Calculations on RuNi in P$\bar{3}$m1, no. 164 with LDA yield a volume of 11.8 Å³/atom.
With MACE-MPA-0 (machine-learned potential), we obtain for In2CuO4 in I4/mmm a volume of 12.0 Å³/atom.
With SevenNet-0 (machine-learned potential), we obtain for scandium oxysulphide in P$\bar{3}$m1, no. 164 a volume of 13.7 Å³/atom. Experiment gives Sc2O2S (P63/mmc) a volume of 13.43 Å³/atom (diffraction).
With r²SCAN, we obtain for FeRh2In in R-3m (remark: not the ground state) a volume of 14.9 Å³/atom.